First-principles data

Within r2SCAN, Cs2In6Rb in P4/mmm is found to have a G of 6 GPa and a modulus of elasticity in tension of 16 GPa.

Co7Cr3Ga6 in R-3m was studied in r2SCAN, where its G equals 98 GPa and its modulus of elasticity in tension equals 247 GPa.

CrLaO6Y in P1 was studied in r2SCAN, where its volume per atom equals 14 Å³/atom.

Fe6NiSi9Y4 in C2 was studied in r2SCAN, where its D_calc equals 5.42 g cm⁻³, its energy above the convex hull of competing phases equals 51 meV atom⁻¹, its cohesive energy (E_coh) equals 5.13 eV atom⁻¹ and its density of states at the Fermi level equals 0.48 per eV per atom.

Within r2SCAN, Al2CoFeNi2 in P-3m1 is found to have a net magnetization of 0.0 μ_B/atom.

GeLuNa in Pnma was studied in the RPA on the rivals' mixture (on r2SCAN's orbitals), where its energy relative to the competing phase assemblage in the random-phase approximation equals 66 meV atom⁻¹.

Within r2SCAN, Cr4Cu3MnO12 in Im-3 is found to have a net magnetization of 0.0 μ_B/atom.

Within r2SCAN, BiNaO2 in C2/c is found to have a theoretical bandgap of 1.5 eV.

silver tantalate in R-3c was studied in HSE06, where its theoretical bandgap equals 3.4 eV.

YReNSeF2 in P-1 was studied in r2SCAN+rVV10, where its enthalpy of formation equals -2.3 eV atom⁻¹.

GaHfO5Sc in Pnnm was studied in r2SCAN, where its volume per atom equals 15 Å³/atom.

Within HSE06, Na2Ba3Pd4O8 in Pm is found to have a theoretical bandgap of 3.1 eV.

3C-aluminium nitride was studied in r2SCAN, where its D_calc equals 3.26 g cm⁻³ and its cohesive energy (E_coh) equals 5.80 eV atom⁻¹. In experiments on AlN (P63mc), the density is 3.3 g/cm³ (ceramic, AlN > 97%) and the cohesive energy is 5.76 eV per atom (heats of formation).

Within r2SCAN+rVV10, CaS4Y2 in I-4m2 is found to have a D_calc of 3.41 g cm⁻³ and a cohesive energy (E_coh) of 5.58 eV atom⁻¹. In experiments on CaS4Y2 (Yb3S4 type, Pnma), the density is 3.48 g/cm³ (low-temperature modification, X-ray).

As4La3 in C2/m was studied in r2SCAN+rVV10, where its D_calc equals 5.98 g cm⁻³, its energy above the convex hull of competing phases equals 43 meV atom⁻¹, its cohesive energy (E_coh) equals 5.10 eV atom⁻¹ and its density of states at the Fermi level equals 0.02 per eV per atom.

Within r2SCAN, B6Se in R-3m is found to have a bulk modulus of 178 GPa. In experiments on B6Se (orthorhombic, Pmna), the bulk modulus is 143.9 GPa (300 K, synchrotron powder XRD in diamond anvil cell).